Simulation summary

We ran HSE06 on Cu2GeTeSe2 (Imm2) and found that its computed min. direct gap is 0.62 eV.
When an argon interstitial (Ar_i) in Ni5Ge2 (P6_3cm) is calculated with r²SCAN, the net cell magnetic moment change ΔM for one added Ar atom is 0.00 Bohr magnetons.
We ran r²SCAN on a (3 1 0) slab of Cr3Si-type Zr3Hg and found that its E_vac − E_F is 3.63 eV.
We ran r²SCAN on Mn6Fe7 (C2/m) and found that its largest atomic magnetic moment is 3.37 Bohr magnetons, its magnetization is 0.00 T and its absolute DOS spin polarization at E_F is 0.00 %.
We ran r²SCAN on NdMn2 (Ama2) and found that its density ρ is 6.58 g cm⁻³, its formation energy ΔE_cp relative to the most competing phases is 26 meV/atom and its total DOS at the Fermi energy is 0.64 per eV per atom.
When Hf2ZrSb (Cmcm) is calculated with r²SCAN, the shear modulus G is 35 GPa and the Young's modulus is 94 GPa.
We ran r²SCAN on bcc V and found that its magnetic moment is 0.00 Bohr magnetons per atom.
We ran r²SCAN on a (1 1 1) slab of Y2AlS (Cmcm) and found that its E_surf is 0.89 J m⁻².
We ran r2SCAN+rVV10 on CdZnSi2As4 (I-4) and found that its V/N is 22.4 Å3/atom.
We ran a search for surface states (r2SCAN) on tetragonal Sr2ZnMoO6 (remark: may differ on a face or cut of like energy) and found that its computed E_g(surface, semilocal) is 2.04 eV.
When Na2Mo2O5(SeO3)2 (C2/c) is calculated with HSE06, the computed min. direct gap is 4.04 eV, the computed E_g (with SOC) is 4.00 eV, the density ρ is 4.07 g cm⁻³ and the formation energy ΔE_cp relative to the most competing phases is -18 meV/atom.
We ran HSE06 on SmInO3 (Pnma) (remark: 4f levels left out) and found that its computed E_g is 4.30 eV. Measurements on SmInO3 (Pnma) find an optical gap of 4.12 eV (powder, diffuse reflectance).
When yttrium-site sodium (Na_Y) in YWN3 (C2/c) is calculated with r2SCAN, against HSE06's band edges, the donor ionization energy is 2.44 eV, the E_A − E_V is 0.93 eV and the trap depth of the deepest defect level, relative to the nearest band edge is 0.93 eV.
We ran r²SCAN on a (11-24) slab of ThPdSi (P6_3mc) and found that its E_surf is 1.43 J m⁻².
When FeCuAl (P4/nmm) is calculated with r2SCAN+rVV10, the density ρ is 6.63 g cm⁻³, the formation energy ΔE_cp relative to the most competing phases is 27 meV/atom, the energy of cohesion is 4.47 eV atom⁻¹ and the total DOS at the Fermi energy is 0.43 per eV per atom.
We ran r²SCAN on SrW5B18 (P3m1) and found that its E_f is -0.05 eV atom⁻¹.
We ran r²SCAN on Y3Cu4Ge4 (Immm) and found that its magnetic moment is 0.00 Bohr magnetons per atom.
We ran r²SCAN on Mg2SiSe4 (Pnma) and found that its shear modulus G is 27 GPa and its Young's modulus is 68 GPa.
We ran the study of adsorption in HSE06+D4 (starting from r2SCAN's structures) on a (3 1 -2) slab of Mg4ZnO5 (C2/m) and found that its H2O adsorption energy (HSE06+D4) is -0.62 eV, its NH3 adsorption energy (HSE06+D4) is -0.62 eV and its adsorption energy of H2O relative to that of NH3 at the HSE06-D4 level is -0.01 eV.
When a (1 1 0) slab of In8As7P (F-43m) is calculated with r²SCAN (remark: on the In4As3P side of (110), C next to In, H to As), the r2SCAN E_act for CH4_ads dissociation is 1.98 eV, the r2SCAN activation energy for CH4 dissociation from the gas phase is 1.874 eV, the r2SCAN dissociative adsorption energy of CH4 (adjacent fragments) is 0.97 eV and the r²SCAN transition state energy for dissociative chemisorption of CH4 is 1.87 eV.
When Cu15Ga4Ge (P4/mmm) is calculated with r²SCAN, the density ρ is 8.91 g cm⁻³, the formation energy ΔE_cp relative to the most competing phases is 16 meV/atom, the energy of cohesion is 3.75 eV atom⁻¹ and the total DOS at the Fermi energy is 0.27 per eV per atom.
We ran DD-r2SCANH with spin-orbit coupling on SrLa2Sc2O7 (I4/mmm) and found that its computed E_g is 5.80 eV.
We ran r2SCAN+rVV10, against HSE06's band edges on an oxygen interstitial (O_i) in SbAs3Te6 (P2_1/m) and found that its E_A − E_V is 0.29 eV and its trap depth of the deepest defect level, relative to the nearest band edge is 0.29 eV.
When LiSrGaN2 (C2/m) is calculated with r²SCAN, the bulk elastic modulus is 95 GPa.